First-principles data

rhombohedral lanthanum gallate(11-20), 5.6 Å film; GGA-PBE; calculated smallest direct gap: 2.911 eV; vs experiment: bulk LaGaO3 (Pnma): band gap = 4.4 eV
InGaSb2 in P3m1, (11-20) surface, 6.7 Å film; PBE+D3; calculated smallest direct gap: 0.950 eV; vs experiment: bulk Ga0.5In0.5Sb (alloy, F-43m): band gap = 0.34 eV
tetragonal AgI in P4/nmm, sheet, 3 layers; PBE+D3; calculated smallest direct gap: 1.520 eV; vs experiment: bulk AgI (P63mc): band gap = 2.8 eV
SrCaPBr(110) in P4/mmm, 6.1 Å film; GGA-PBE; calculated smallest direct gap: 1.135 eV
InAl2P3(11-20) in P3m1, 4.0 Å film; HSEsol; calculated smallest direct gap: 2.955 eV
α-HAlO2(010), 4.3 Å film; GGA-PBE; calculated smallest direct gap: 3.934 eV
V2MoO8 in Cm; rVV10; calculated smallest direct gap: 1.304 eV
rhombohedral bismuth selenide in R-3m; r2SCAN+D3(BJ); calculated smallest direct gap: 0.623 eV; vs experiment: band gap = 0.27 eV (tetradymite, 298 K)
gamma-CuI in F-43m, (110) surface, 14.7 Å film; HSE03; calculated smallest direct gap: 2.653 eV; vs experiment: bulk CuI (F-43m): band gap = 3.0 eV (approximate)
lanthanum yttrium oxide(11-20) in P3m1, 5.7 Å film; HSE06@PBE; calculated smallest direct gap: 4.159 eV
Al4P3As in R3m, (11-20) surface, 3.9 Å film; HSE; calculated smallest direct gap: 3.018 eV
tetragonal scheelite bismuth vanadate(001), 11.6 Å film; GGA-PBE; calculated smallest direct gap: 2.109 eV
MgCdZn2Te4 in Cm; PBE+D3(BJ); calculated smallest direct gap: 1.055 eV
rhombohedral aluminum carbide(11-20) in R-3m, 5.0 Å film; HSE; calculated smallest direct gap: 1.071 eV
rutile titanium dioxide; r2SCAN+rVV10; calculated smallest direct gap: 2.208 eV; vs experiment: smallest direct gap = 3.2 eV (rutile)
InAlO3 in R3m, (11-20) surface, 8.1 Å film; HSE06@PBE; calculated smallest direct gap: 3.176 eV
tantalum pentoxide(010) in Cmmm, 6.6 Å film; PBE0@PBE; calculated smallest direct gap: 5.378 eV; vs experiment: bulk Ta2O5 (Amm2): band gap = 4.0 eV (powder, diffuse reflectance)
cuprite (cuprous oxide), (111) surface plane, 4.8 Å film; GGA-PBEsol; calculated smallest direct gap: 0.816 eV; vs experiment: bulk Cu2O (cubic, Pn-3m): band gap = 2.17 eV (298 K)
Cd3ZnS2Se2 in Cm, (010) surface, 10.4 Å film; HSE06@PBE; calculated smallest direct gap: 2.271 eV
trirutile zinc antimonate(100), 9.4 Å film; GGA-PBEsol; calculated smallest direct gap: 1.462 eV; vs experiment: bulk ZnSb2O6 (P42/mnm): band gap = 3.35 eV (powder, UV-vis diffuse reflectance)
rock-salt barium selenide(110) in Fm-3m, 9.3 Å film; SCAN; calculated smallest direct gap: 2.474 eV; vs experiment: bulk BaSe (NaCl type, Fm-3m): smallest direct gap = 3.66 eV (single crystal, 2 K, direct gap at X point)
GeBrI in P3m1; DFT-LDA; calculated smallest direct gap: 1.974 eV
SiGe in Imm2; RPBE; calculated smallest direct gap: 0.400 eV
InGaAl3As5(11-20) in R3m, 4.1 Å film; PW91; calculated smallest direct gap: 2.034 eV
LiNbS3 in R3c; GGA-PBEsol; calculated smallest direct gap: 0.965 eV
PbSiO4 in Pmn21; GGA-PBE; calculated smallest direct gap: 0.345 eV
1T-hafnium diselenide, 2D sheet, 2 layers; LDA (VWN); calculated smallest direct gap: 1.281 eV; vs experiment: bulk HfSe2 (1T, P-3m1): smallest direct gap = 2.02 eV (reflectivity)
PbO in Pmn21, sheet, 4 layers; rev-vdW-DF2; calculated smallest direct gap: 1.921 eV; vs experiment: bulk PbO (P4/nmm): smallest direct gap = 2.84 eV (300 K, optical absorption)
Sn3SSeTe(11-20) in P3m1, 4.2 Å film; HSE; calculated smallest direct gap: 1.877 eV
ordered Sc0.5In0.5N, (110) thin film, about 9 Å thick ({100} on the underlying cubic axes); PW91 (remark: doubtful: the gap is so narrow that the bands may be crossed or inverted); calculated smallest direct gap: 0.643 eV
MoSSe in P-3m1, 2D sheet, 4 layers; HSE06@PBE; calculated smallest direct gap: 2.236 eV
yttrium bromide in C2/m, 2D sheet, 2 layers; HSE06@PBE; calculated smallest direct gap: 5.240 eV